PET-OMat-S (machine-learned potential) run on Cl6 In2 K1 La1 [R3], Br-on-Cl substitution (site 2 of 2), 1 out of 18 finished: energy of substitution = 0.5 eV
PBEsol run on B2 Mn3 [P4/mbm] finished: formation energy = -0.4 eV per atom
rVV10 run on Fe2 Ga2 S5 [P6_3/mmc], two-dimensional crystal, 1-layer (remark: not the ground state) finished: magnetization M = 0.7 Bohr magnetons per atom
LDA run on As2 Sc1 Y2 [P4/mbm], neutral vacancy on the Sc sublattice, 30 atoms per supercell, pure elements as reference (remark: doubtful: it includes the strain energy of another functional's geometry) finished: ΔEf = 2.2 eV
N12 run on Al2 Co2 Ir1 Ni1 Ti2 [P-4m2] finished: magnetization M = 0.1 Bohr magnetons per atom
TM run on Na2BaMgP2O8 [P-3], N substituting for O (5-fold site), 1 in 24 (remark: doubtful: it includes the strain energy of another functional's geometry) finished: energy of substitution = 5.4 eV
MACE-MPA-0 (machine-learned potential) run on As2 Ga1 In7 P6 [Pm], neutral vacancy on the As sublattice (next to 2 Ga and 2 In), 32 atoms per supercell, pure elements as reference finished: ΔEf = 2.3 eV
r2SCAN+rVV10 run on V4Fe5Al [P4/mmm], (110) surface, 4.0 Å film (remark: doubtful) finished: calculated energy gap = 0.0 eV
r²SCAN run on HfTaIr6 [Fm-3m] finished: formation energy = -0.8 eV per atom
rev-vdW-DF2 run on PdPt2Sb2 [R-3m], In substituting for Sb, 1 in 14 (remark: doubtful: it includes the strain energy of another functional's geometry) finished: energy of substitution = 0.0 eV
PBEsol run on As2 Ba2 Mg2 O1 [I4/mmm] finished: volume = 23 Å³/atom
LDA run on Np1 Ru2 Si2 [I4/mmm] finished: volume = 16 Å³/atom [measured: volume 16.33 Å³/atom (diffraction)]
r²SCAN run on Cs2AgIrCl6 [Fm-3m], neutral Cs vacancy, 30-atom cell, from the pure elements (remark: doubtful: it includes the strain energy of another functional's geometry) finished: ΔEf = 4.9 eV
HSE06 run on Hf1 N4 Ti1 Zr2 [C2/m], neutral vacancy on the N sublattice (next to 1 Hf, 2 Ti and 3 Zr), 32 atoms per supercell, pure elements as reference (remark: doubtful: it includes the strain energy of another functional's geometry) finished: ΔEf = 3.0 eV
r²SCAN run on As1 Ba1 Ge1, film with its surfaces parallel to the (11-20) planes, thickness ~9 Å, Sb replacing the outermost As atoms finished: E_vac − EF = 3.2 eV
HSE06+D3(BJ) run on PtInF6 [C2/m] (remark: doubtful: the average over energy may be far from the value at the Fermi level itself, and can even change the other way) finished: mean density of states in a window of roughly ±0.2 eV centred on EF = 0.534 states/eV per atom